ferric oxide in Ia-3; AM05; density of states within about 0.4 eV of the Fermi energy 1.264 states/eV per atom; spin polarization near the Fermi level -35.15 %; maximum local spin moment 3.648 μ_B [expt.: ordered moment 4.02 μB (for Fe, 10 K, neutron powder diffraction)]
Ag3CuS2 in I4_1/a, ε_biax = +0.8% in the (001) plane; DFT (PBEsol) (remark: doubtful); directional harmonic mean hole mass ⟨1/m_h*⟩⁻¹ 0.588 m_0